DFT results

Crystal	Space group	System	experimental value	Functional	Remark	Result
Mo2 S2 Se1 Te1	P3m1, no. 156	-	-	GLLB-SC	-	computed bandgap 0.37 eV
C5 Ge6 Si1	Cm, no. 8	pressure: 4 GPa	-	SevenNet-0 (machine-learned potential)	doubtful: it relaxed to a cell whose proportions differ from the given one's by over 8%	cell volume per atom 12.9 Å³/atom
Ge4 S1 Se3	Pm, no. 6	under uniaxial strain of -1% in the [010] direction	GeS0.25Se0.75 (alloy, Pnma): band gap = 1.27 eV (nanostructure, diffuse reflectance)	HSE06@PBE	doubtful: the step to a band edge, which was taken from another method's bands, may not hold here	computed bandgap 1.32 eV
beta-InGaO3	-	(010)-plane biaxial strain: +4.5%, cell clamped out of plane	-	PET-OMat-S (machine-learned potential)	-	strain energy 43.61 meV/atom; ⟨σ∥⟩ (tension positive) 10.94 GPa
F2 Zn1	Fm-3m, no. 225	-	F2 Zn1 (P42/mnm): formation enthalpy = -764.4 kJ/mol (298 K, fluorine bomb calorimetry)	PBE+D3	-	ΔHf -2.17 eV atom⁻¹
BaSrIn4Sb4	P-3m1	-	-	DFT (PBE)	-	theoretical density 5.399 g/cc; ⟨dNN⟩ 3.007 Å; cell parameter a 4.647 Å; unit-cell parameter c 19.26 Å; average Sb-site bond length (3 nearest neighbors) 2.938 Å
ZrWSi2	Pmmm	at 9 GPa	-	DFT (r2SCAN)	-	distance from silicon to the furthest atom in its first coordination sphere 2.979 Å; relative change in volume ΔV/V0 -4.896 %
cubic BaZrO3	Pm-3m, no. 221	(001)-plane biaxial strain: -2.25%, cell clamped out of plane	unstrained BaZrO3 (cubic perovskite, Pm-3m): smallest direct gap = 5.3 eV (Gamma-Gamma)	HSE06@PBE	-	computed direct gap Eg,dir 5.262 eV
Co1 Pd1	R-3m, no. 166	+0.75% biaxial strain parallel to (10-10)	unstrained Co1 Pd1 (alloy, Fm-3m): saturation moment per atom = 1.165 μB (magnetic induction)	DFT (PBEsol)	-	total magnetic moment per atom 1.12 μ_B/atom
CrZrCN	P4/mmm	-	-	WC	not the ground state	total magnetic moment per atom 0.63 μ_B/atom
Cd1 Hg1 Te2	P-4m2, no. 115	pressure: 2 GPa	-	DFT (PBEsol)	-	cell volume per atom 33.0 Å³/atom
tetragonal PbTiO3	P4mm	-	-	r²SCANh	-	computed bandgap 2.77 eV
Ag2 Ge1 In1	Fm-3m, no. 225	-	-	DFT (PBE)	-	N(E) within ~0.2 eV of EF 0.486 states/eV per atom; mean Fermi speed 9.488 10⁵ m/s
Al2 N1 V3	P4132, no. 213	+3% biaxial strain parallel to (001)	-	DFT (r2SCAN)	-	theoretical density 4.917 g/cc; ⟨dNN⟩ 2.207 Å; shortest Al–neighbor distance in the first coordination shell 2.473 Å; distance from aluminum to the furthest atom in its first coordination sphere 2.901 Å; strain component in the direction normal to (001) -1.893 %
C1 Ge1 Pb2	Cm, no. 8	-	-	DFT (PBEsol)	-	ΔHf 0.95 eV atom⁻¹
C4 Nb2 Ru1 W1	Pmm2, no. 25	-	-	DFT (LDA)	-	N(E) within ~0.2 eV of EF 0.415 states/eV per atom
Ca1 H4 Rb2	I4/mmm, no. 139	-	volume = 21.57 Å³/atom (diffraction)	DFT (PBEsol)	-	cell volume per atom 20.5 Å³/atom
As3 Ga2 In2 Sb1	Cm, no. 8	-1.5% biaxial strain parallel to (001)	-	DFT (PBEsol)	-	cell parameter a 13.78 Å; b-axis lattice constant 4.158 Å; unit-cell parameter c 7.446 Å; theoretical density 5.646 g/cc; ⟨dNN⟩ 2.515 Å; shortest In–neighbor distance in the first coordination shell 2.605 Å
Hf1 O6 Pb2 Ti1	Pmm2, no. 25	-	-	DFT (PBE)	-	computed bandgap 2.31 eV
Hg1 S1 Te1 Zn1	R3m, no. 160	pressure: 2 GPa	-	DFT (r2SCAN)	-	cell parameter a 4.218 Å; unit-cell parameter c 20.48 Å; theoretical density 6.722 g/cc; ⟨dNN⟩ 2.440 Å
Ge1 Se1 Sn1 Te1	R3m, no. 160	-	-	DFT (LDA)	-	computed direct gap Eg,dir 0.465 eV
rock-salt SnSe	Fm-3m, no. 225	+2.4% biaxial strain parallel to (110)	unstrained SnSe (Fm-3m): volume = 27.27 Å³/atom (diffraction)	DFT (PBE)	-	cell volume per atom 28.7 Å³/atom
Al6 Ni1 O12 Sr2	R-3, no. 148	-	-	DFT (r2SCAN)	-	maximum spin magnetic moment on a single atom 1.690 Bohr magnetons
orthorhombic InS	-	-0.75% biaxial strain parallel to (001)	unstrained InS (β, orthorhombic, Pnnm): band gap = 2.07 eV (indirect)	DFT (r2SCAN)	-	computed bandgap 1.24 eV
Cd3 S4 Zn1	P3m1, no. 156	keeping the Cd3ZnSe4 lattice	-	PET-OMat-S (machine-learned potential)	without LO-TO splitting	highest phonon wavenumber at q = 0 (without LO–TO splitting) 256 cm⁻¹
Br1 I1 O1 Ta1	-	two-dimensional crystal	-	DFT (PBEsol)	-	E_vac − E_VBM 5.07 eV
B1 Ni1	Cmcm, no. 63	under uniaxial strain of -0.75% in the [001] direction	unstrained B1 Ni1 (Cmcm): volume = 8.02 Å³/atom (diffraction)	PET-MAD-S 1.6 (machine-learned potential)	-	cell volume per atom 7.9 Å³/atom
C2 Si1 Ti1	P3m1, no. 156	+0.8% biaxial strain parallel to (11-20)	-	hybrid DFT (HSE06)	-	computed bandgap 1.69 eV
T2-phase NaNbO3	-	-	NaNbO3 (Pbcm): smallest direct gap = 4.45 eV (295 K, spectroscopic ellipsometry)	DFT (PBE)	-	computed direct gap Eg,dir 1.933 eV
Bi1 In1	P4/nmm, no. 129	ε = +2.4% along [001], all other strain components zero	-	PBEsol+SOC	doubtful	mean Fermi speed 4.778 10⁵ m/s
cubic Ba2BiTaO6	Fm-3m, no. 225	+0.8% biaxial strain parallel to (001)	-	PET-OMAD-S (machine-learned potential)	-	strain energy 1.827 meV/atom; ⟨σ∥⟩ (tension positive) 2.280 GPa
F3 Fe1 Na1	Cmcm, no. 63	-	-	DFT (r2SCAN)	-	total magnetic moment per atom 0.80 μ_B/atom